| Compound | Symmetry | Case | Functional | Remark | Result | observed |
|---|---|---|---|---|---|---|
| columbium | - | - | PET-OMat-S (machine-learned potential) | - | elastic stiffness c11 219.5 GPa; elastic stiffness c12 144.8 GPa; elastic stiffness c44 -7.58 GPa | C11 = 246 GPa (single crystal, 300 K), C12 = 129 GPa (bcc), C44 = 29.3 GPa (single crystal, 298 K) |
| tetragonal Ge₃Si | P4̄m2 | -3% biaxial strain in the (100) plane | DFT (r2SCAN) | without LO-TO splitting | maximum zone-center phonon frequency (no LO-TO splitting) 426 cm-1 | - |
| rhombohedral GaCu₂Sr | R3̄m | - | rSCAN | - | density of states within about 0.2 eV of the Fermi energy 0.443 states/eV per atom; average Fermi velocity 6.650 10⁵ m/s | - |
| TaNiAl2 | I-4m2 | +2% uniaxial strain along [110] | EAM (force field) | doubtful: it relaxed to a cell whose proportions differ from the given one's by over 8% | atomic volume 15.3 A^3/atom | - |
| VReSe4 | P-6m2 | - | rev-vdW-DF2 | - | magnetic moment 0.16 Bohr magnetons per atom | - |
| rhombohedral copper indium ditelluride | R3̄m | - | DFT-PBE | without LO-TO splitting | maximum zone-center phonon frequency (no LO-TO splitting) 131 cm-1 | - |
| orthorhombic HfMnInF₇ | Cmcm | - | PBE+U | - | cell length a 6.744 angstrom; unit-cell parameter b 11.10 angstrom; c-axis lattice parameter 8.341 angstrom | - |
| orthorhombic Al₃Cu₂Pt | Fmm2 | - | DFT (r2SCAN) | - | density of states within about 0.2 eV of the Fermi energy 0.322 states/eV per atom | - |
| monoclinic AlScIn₂N₄ | Cm | +2% uniaxial strain along [100], other dimensions held | r2SCAN+rVV10 | - | hole effective mass (harmonic mean over directions) 1.447 m₀; energy relative to the unstrained structure 3.864 meV per atom; uniaxial stress (tension positive) 4.805 GPa | - |
| trigonal AlInScN₃ | P3m1 | - | DFT-PBE | - | formation energy from the elements -0.83 eV/atom | - |
| tetragonal Ni₅Pd₆Mn | P4/mmm | - | DFT-PBE | - | density of states within about 0.4 eV of the Fermi energy 1.366 states/eV per atom; DOS spin polarization near EF -57.71 %; largest atomic spin magnetic moment 3.806 μ_B | - |
| monoclinic MgP₂TiS₆ | C2 | on the lattice of MgP2TiSe6 | PBE+D3(BJ) | - | average nearest-neighbor distance 2.197 angstrom; average first-shell bond length around the S site 2.088 angstrom | - |
| I-aurous bromide | - | +3% biaxial strain in the (001) plane | PBE+D3(BJ) | doubtful | electron effective mass 0.67 m₀ | - |
| AgNbO3 | R-3 | - | DFT-PBE | - | energy per atom referenced to the Pm3̄m structure -56.21 meV per atom | - |
| monoclinic Ge₈SSe₇ | Pm | - | GLLB-SC | - | hole effective mass (harmonic mean over directions) 0.488 m₀ | - |
| orthorhombic Cu₂NiCo₂Ru₃ | C222 | - | revPBE | - | density of states within about 0.2 eV of the Fermi energy 1.350 states/eV per atom; DOS spin polarization near EF -19.09 %; largest atomic spin magnetic moment 1.137 μ_B | - |
| orthorhombic NiPtSi₂ | Pmn2₁ | +1.6% biaxial strain in the (100) plane, other dimensions held | AM05 | - | density of states within about 0.2 eV of the Fermi energy 0.317 states/eV per atom | - |
| monoclinic NbTaLi₂O₆ | C2/c | - | HSE06@PBE | - | calculated energy band gap 5.76 eV | - |
| tetragonal GeSi₄C₅ | I4̄ | - | DFT-PBEsol | - | static dielectric constant κ 10.6 | - |
| fcc cobalt monohydride | - | - | DFT (r2SCAN) | - | density of states within about 0.2 eV of the Fermi energy 0.436 states/eV per atom; average Fermi velocity 4.073 10⁵ m/s; DOS spin polarization near EF -58.81 %; largest atomic spin magnetic moment 1.478 μ_B | ordered moment = 1.3 μB (powder, for Co) |
| rhombohedral Sc₄AlN₅ | R3̄m | - | DFT (r2SCAN) | - | calculated minimum direct band gap 1.715 eV | - |
| Heusler Co₂MnGe | - | - | DFT-PBEsol | - | magnetic moment 1.25 Bohr magnetons per atom | saturation moment per atom = 1.27 μB (low temperature compared to Tc, SQUID magnetometry) |
| trigonal TiSiC₂ | P3m1 | -1% biaxial strain in the (0001) plane | PET-OMat-S (machine-learned potential) | - | atomic volume 11.7 A^3/atom | - |
| triclinic silicon(IV) oxide | P1 | -2% biaxial strain in the (001) plane | Tersoff (force field) | - | atomic volume 18.3 A^3/atom | unstrained SiO2 (P1): volume = 14.74 Å³/atom (diffraction) |
| monoclinic Hg₂Cd₃S₂Te₃ | Cm | +1.5% biaxial strain in the (001) plane | PET-OMat-S (machine-learned potential) | - | atomic volume 32.5 A^3/atom | - |
| SnSSe | - | ultrathin sheet | HSEsol | - | calculated minimum direct band gap 2.137 eV | - |
| rhombohedral Ta₃LaCa₃O₁₂ | R3m | on the lattice of Sr3LaTa3O12 | AM05 | - | calculated minimum direct band gap 3.066 eV | - |
| hexagonal V₄ZrC₃ | P6₃/mmc | at 5 GPa | rSCAN | - | density of states within about 0.4 eV of the Fermi energy 0.660 states/eV per atom | - |
| alpha-Si3N4 | P31c | +0.5% biaxial strain in the (11-20) plane | GFN1-xTB (tight binding) | - | electron effective mass 0.90 m₀ | Si3N4 (amorphous): electron mass = 0.5 m_e (film, approximate value) |
| monoclinic hafnium(IV) oxide | C2/m | +1.6% biaxial strain in the (100) plane | HSE06@PBE | - | calculated energy band gap 6.61 eV | unstrained HfO2 (amorphous): band gap = 5.7 eV (electron energy loss spectroscopy) |
| trigonal Sn₄Ge₇Si | P3m1 | -1.6% biaxial strain in the (0001) plane | r2SCAN+rVV10 | - | density of states within about 0.4 eV of the Fermi energy 0.115 states/eV per atom | - |
| gallium monophosphide | - | +1% biaxial strain in the (110) plane | revPBE | doubtful | electron effective mass 0.20 m₀ | GaP (F-43m): electron mass = 0.25 m_e (n-type, cyclotron mass, B along [100], pulsed-field cyclotron resonance) |